Hf2O3 (hafnium oxide) (C2/m), -1.5% uniaxial strain parallel to [010] by r2SCAN meta-GGA → cell parameter a 5.427 Å, b lattice parameter 9.032 Å, c 5.432 Å, mass density 10.50 g/cm^3, ⟨d_NN⟩ 2.136 Å, shortest Hf nearest-neighbour distance 2.101 Å
Ta2Se3 (P21/m), +1.5% biaxial strain in the (001) plane by r2SCAN meta-GGA → cell parameter a 6.710 Å, b lattice parameter 3.477 Å, c 9.223 Å, mass density 9.579 g/cm^3, ⟨d_NN⟩ 2.577 Å, shortest Se nearest-neighbour distance 2.519 Å; vs measured: Ta2Se3 (P21/m): a = 6.495, b = 3.408, c = 9.206 Å (cell quoted from ICSD 42982, on the paper's own axes); unstrained Ta2Se3 (Mo2S3 type, P21/m): density 10.04 g/cm³ (X-ray density, X-ray diffraction)
Fe2Mn intermetallic (C2/m), +1.5% uniaxial strain parallel to [010] by DFT (PBEsol) → cell parameter a 7.663 Å, b lattice parameter 3.496 Å, c 2.437 Å, mass density 8.864 g/cm^3, ⟨d_NN⟩ 2.418 Å, shortest Mn nearest-neighbour distance 2.428 Å
1T'-TaTe2 (C2/m) by r2SCAN+D3(BJ) → cell parameter a 14.81 Å, b lattice parameter 3.662 Å, c 9.444 Å, mass density 9.103 g/cm^3, ⟨d_NN⟩ 2.736 Å, interaxial angle β in the conventional cell 111.2 deg; vs measured: a = 14.76, b = 3.63, c = 9.32 Å (X-ray diffraction at room temperature, on the paper's own axes), density 9.4 g/cm³ (monoclinic, 298 K)